DFT results

crystal, space group, case, method, remark, result, observed
SiGe5N8, Pm, +0.5% biaxial strain in the (001) plane, SevenNet-l3i5 (machine-learned potential), -, cell volume per atom 12.4 Å³/atom, -
Pd3Ni3Mn2N2, P4mm, "+1.6% uniaxial strain along [001], other dimensions held", SevenNet-l3i5 (machine-learned potential), -, strain energy Es -10.53 meV atom⁻¹; tension-positive uniaxial stress -2.067 GPa, -
ordered Ge0.5Sn2.5N4, I-4, -, DFT-r2SCAN, -, C33 152.2 GPa; C44 85.60 GPa; ν (Hill average) 0.287; empirically predicted hardness HV 7.801 GPa, -
Na5VO5, C2/c, -, DFT-r2SCAN, -, magnetization M 0.00 μB/atom, -
MnS, P63/mmc, -, DFT-r2SCAN, not the ground state; doubtful: so small a gap may close between the k-points, calculated VBM–CBM gap 0.04 eV, -
NiCoZrSi2, I-4m2, -, SevenNet-0 (machine-learned potential), -, bulk modulus B0 171 GPa, -
ordered Ga0.25Al0.75N, Pm, "biaxial ε∥ = +0.75%, (001) plane", DFT-PBEsol, -, cell volume per atom 10.8 Å³/atom, -
Sn4Si4C5Ge3, P3m1, P = 6 GPa, r2SCAN+rVV10, -, electronic density of states near the Fermi level (within about 0.4 eV) 0.144 states/eV per atom, -
Sc2YLaO6, Cm, "+2% biaxial strain parallel to (001), zero out-of-plane strain", DFT (LDA), -, avg. NN distance rNN 2.092 Å; shortest Sc nearest-neighbour distance 1.970 Å; distance from scandium to the furthest atom in its first coordination sphere 2.223 Å, -
Pb4C3Ge, P-4m2, P = 2 GPa, PET-OMat-S (machine-learned potential), -, cell volume per atom 21.8 Å³/atom, -
Cd5SSe2Te2, Imm2, -, PET-OMAD-S+D3(BJ) (machine-learned potential), -, frequency of the lowest Γ-point optical mode (negative values denote imaginary frequencies) 24.83 1/cm, -
NiPS3, -, sheet, PBE+U, not the ground state, maximum site-projected spin moment 1.433 Bohr magnetons, -
Co4CrTi, F-43m, -, MACE-MPA-0 (machine-learned potential), -, heat of formation -0.05 eV atom⁻¹, -
ordered K0.5Na3.5CoO3, C2/m, -, DFT-r2SCAN, -, magnetization M 0.00 μB/atom, -
ordered Ge0.5Si0.5O2, Cmmm, +2% strain applied along the [010] axis, revPBE, doubtful: it includes the strain energy of another functional's geometry, strain energy Es -4.295 meV atom⁻¹, -
CuMgOS, Pmmm, -, DFT-PBE, -, heat of formation -0.76 eV atom⁻¹, -
cubic BZO, Pm-3m, "biaxial ε∥ = -1.5%, (001) plane", GLLB-SC, -, calculated VBM–CBM gap 6.12 eV, "unstrained BaZrO3 (Pm-3m): band gap = 4.93 eV (powder, diffuse reflectance)"
NbMnP2, P-3m1, -, MACE-MPA-0 (machine-learned potential), -, cell volume per atom 14.2 Å³/atom, -
ordered HgCl0.5I0.5, I4mm, +3% strain applied along the [110] axis, DFT (LDA), -, calculated minimum direct energy gap 2.298 eV, -
fluorite-type nickel disilicide, -, -, DFT-r2SCAN, without LO-TO splitting, highest Γ-point phonon frequency 333 1/cm, -
Heusler SnNi2Mn, Fm-3m, -, MACE-MPA-0 (machine-learned potential), -, cell volume per atom 14.0 Å³/atom, volume = 13.91 Å³/atom (diffraction)
Ag3Co3Sn2, Pm, -, DFT-PBEsol, -, heat of formation 0.21 eV atom⁻¹, -
ordered AlP0.5As0.5, R3m, P = 1.5 GPa, DFT-PBEsol, -, calculated VBM–CBM gap 1.21 eV, -
VTiCSi, R3m, P = 6 GPa, revTPSS, -, electronic density of states near the Fermi level (within about 0.2 eV) 0.772 states/eV per atom; mean Fermi velocity ⟨vF⟩ 2.876 10⁵ m/s, -